Ta$_2$W$_2$Co (I4/mmm), on the lattice of Ta2W2Ru; PET-OMat-S (machine-learned potential); G$_{VRH}$: 69.62 GPa; aggregate Young's modulus Y (VRH): 187.0 GPa; elastic stiffness coefficient c$_{11}$: 309.5 GPa; elastic stiffness coefficient c$_{12}$: 163.2 GPa; elastic stiffness coefficient c$_{13}$: 150.3 GPa; elastic stiffness coefficient c$_{33}$: 250.3 GPa
Pt$_2$NiSn (P4/mmm); r2SCAN; E$_f$: -0.35 eV per atom
rhodplumsite (Rh$_3$Pb$_2$S$_2$), +1.6% biaxial strain in the (0001) plane, other dimensions held; rVV10+SOC; density of electronic states g(E) within roughly 0.2 eV on either side of the Fermi level: 0.592 states/eV per atom
TaNbS$_8$ (P422); PBEsol; atomic volume: 18.2 A^3/atom
NbRuCoAl$_9$ (R3); r2SCAN; density of electronic states g(E) within roughly 0.4 eV on either side of the Fermi level: 0.418 states/eV per atom; spin polarization near the Fermi level: -26.42 %; maximum local spin moment: 1.506 μB
NbSn$_2$S$_5$Se (P3m1), -1.5% uniaxial strain along [11-20]; r2SCAN+rVV10; density of electronic states g(E) within roughly 0.2 eV on either side of the Fermi level: 0.255 states/eV per atom; strain energy per atom: 2.159 meV/atom; σ (uniaxial, tension positive): -2.052 GPa
LaOs$_4$As$_{12}$ (Im-3), at 6 GPa; SCAN; density of electronic states g(E) within roughly 0.4 eV on either side of the Fermi level: 0.511 states/eV per atom
bismuth iridate (Fd-3m), -0.75% biaxial strain in the (111) plane; r2SCAN-L; density of electronic states g(E) within roughly 0.4 eV on either side of the Fermi level: 0.353 states/eV per atom; strain energy per atom: 1.666 meV/atom; average of the two in-plane principal stresses (tension taken as positive): -2.429 GPa
Ru$_6$Cd$_5$P (Immm); MACE-MPA-0 (machine-learned potential); atomic volume: 16.6 A^3/atom
Y$_3$Ru$_2$Al (P4/mmm); r2SCAN; E$_f$: -0.41 eV per atom
Mn2V3Pt2Ni3 (P4/mmm); AM05; density of electronic states g(E) within roughly 0.2 eV on either side of the Fermi level: 1.059 states/eV per atom; spin polarization near the Fermi level: -12.62 %; maximum local spin moment: 3.091 μB
Mg$_2$GeS$_4$ (P-3m1), on the lattice of Mg2SiS4; PBEsol; Debye temperature from elastic constants: 377.1 K
Pb$_3$CdS$_4$ (P4/mmm); MS-B86bl; calculated electronic band gap: 0.30 eV
In$_4$AsSb$_3$ (I-42m); r2SCAN; K$_0$: 46 GPa
VW2S6 (Cm); vdW-DF2 (remark: doubtful: the average over energy may be far from the value at the Fermi level itself, and can even change the other way); density of electronic states g(E) within roughly 0.2 eV on either side of the Fermi level: 0.376 states/eV per atom
BaCa2GaO4F (I4/mcm), -3% biaxial strain in the (001) plane; PET-OMat-S (machine-learned potential); strain energy per atom: 16.64 meV/atom; average of the two in-plane principal stresses (tension taken as positive): -6.624 GPa
Ni$_2$Ag$_2$Cu$_3$Al$_3$ (Cm), at 9 GPa; r2SCAN; calculated electronic band gap: 0.00 eV
Lu$_5$SbBi$_4$ (I4/m); PBEsol; E$_f$: -0.81 eV per atom
potassium hexafluorotantalate(V) (R-3m); r2SCAN; calculated electronic band gap: 6.86 eV
arsenious oxide (P2$_1$/m); HSE06+D3(BJ); calculated minimum direct band gap: 4.934 eV; vs measured: As2O3 (monoclinic, P21/c): band gap 4.0 eV
Si$_2$H$_8$NO$_2$P (P2$_1$/c); LDA (remark: doubtful); reciprocal of the direction-averaged inverse hole effective mass: 4.646 m₀
KCd2Zn2As3 (R-3m); vdW-DF-cx; atomic volume: 23.6 A^3/atom
Ca$_5$Bi$_2$O$_2$ (P4/mmm), +3.6% biaxial strain in the (001) plane; MS2; photon energy at which the absorption coefficient reaches 10 μm⁻¹: 1.563 eV; reflectance at 589 nm: 32.42 %; n at 589 nm: 3.217; imaginary part of the refractive index at 589 nm: 1.121; n at 193 nm: 0.964; imaginary part of the refractive index at 193 nm: 1.652
V$_6$Pb$_2$O (P-3m1); PBEsol; calculated electronic band gap: 0.00 eV
MoWIr6Ge8 (R3), under 8 GPa pressure; PBEsol; density of electronic states g(E) within roughly 0.4 eV on either side of the Fermi level: 0.525 states/eV per atom
In2Ga3P5 (Cm), +2.4% uniaxial strain along [010], other dimensions held; vdW-DF-cx; calculated minimum direct band gap: 1.024 eV; vs measured: Ga0.6In0.4P (alloy, F-43m): optical gap 1.85 eV (continuous film 3-3.5 nm thick on GaP(111), made by In ion implantation and annealing, optical absorption edge extrapolation)
Sr2ScBiSn2O9 (Cmmm); HSE06; photon energy at which the absorption coefficient reaches 10 μm⁻¹: 4.204 eV; reflectance at 589 nm: 13.75 %; n at 589 nm: 2.179; imaginary part of the refractive index at 589 nm: 0.000; n at 193 nm: 1.832; imaginary part of the refractive index at 193 nm: 1.105
HfIr (P4/mmm), on the lattice of NbIr; r2SCAN; elastic stiffness coefficient c$_{13}$: 250.0 GPa; elastic stiffness coefficient c$_{33}$: 437.3 GPa; elastic stiffness coefficient c$_{44}$: 67.48 GPa; Poisson's ratio (Hill): 0.393; isotropic aggregate V$_P$: 4.542 km/s; transverse sound velocity v$_t$ of the polycrystalline aggregate: 1.907 km/s
double perovskite Ba$_2$LuRuO$_6$, started as R-3; HSE06 (remark: not the ground state); atomic volume: 14.2 A^3/atom; vs measured: volume 14.15 Å³/atom (diffraction)
KBaMo$_6$Se$_6$ (P-6); LDA; density of electronic states g(E) within roughly 0.4 eV on either side of the Fermi level: 0.356 states/eV per atom
pyrite-type platinum dinitride, +1.5% uniaxial strain along [001], other dimensions held; HSE06; calculated minimum direct band gap: 2.697 eV; strain energy per atom: 5.237 meV/atom; σ (uniaxial, tension positive): 11.99 GPa
PuRuB$_4$ (Cmmm), +2% uniaxial strain along [010]; HSE06 (remark: not the ground state); calculated electronic band gap: 0.00 eV